[PBEsol] Sn2Nb3TaO12 (P1): hole effective mass (harmonic mean over directions) = 0.934 m0, Γ-point frequency of the computational cell's topmost phonon branch = 884.8 cm⁻¹, enthalpy of mixing ΔH_mix from the C2/c end members Ta2SnO6 and Nb2SnO6 = 0.088 meV/atom
[r2SCAN] Cd3MgTe2Se2 (Cmm2): formation energy from the elements = -0.79 eV per atom
[PBEsol] Sn3Pb4Te7 (P-1), neutral vacant Sn site (site 1 of 2), 28-atom cell, μi = μi(pure element): formation enthalpy = 1.23 eV
[PBEsol+DMFT] Cr3RhS6 (R-3), Sn-for-Cr substitution (site 2 of 2), on 1 of 9 sublattice sites: largest persistent d-electron local moment in the paramagnet = 3.086 μ_B, largest instantaneous d-shell magnetic moment = 3.332 μ_B
[MS-B86bl] In4TeS (C2/m): density of electronic states g(E) within roughly 0.4 eV on either side of the Fermi level = 0.316 states/eV per atom
[r2SCAN] Ga2Ni2Ca (I4/mmm): computed band gap Eg = 0.00 eV
[PBEsol] TlCs2Cl5 (I4mm), (100) surface, film thickness 15.4 Å: surface formation energy = 0.09 J/m2
[HSE06] SrBa4Te5 (R-3m): computed maximum gap around the Fermi energy = 2.334 eV, computed electronic gap between occupied and empty levels = 2.334 eV
[MGGAC] Ba3FeO4 (R-3c), neutral Ar interstitial, 32-atom cell: total spin magnetic moment of the cell = 16 μ_B, max. atomic spin moment ms = 3.486 μ_B
[HSEsol+SOC] Cu2GeSSe2 (Cmc21): computed direct band gap = 1.032 eV, hole effective mass (harmonic mean over directions) = 0.379 m0
[TPSS] cotunnite-type SnCl2, Au-for-Sn substitution, on 1 of 8 sublattice sites (remark: doubtful: it includes the strain energy of another functional's geometry): substitutional energy = 3.24 eV
[PBEsol] AgAuF6 (R-3): cell length a = 5.680 Å, c lattice constant = 14.41 Å [observed: a = 5.283, c = 15.053 Å]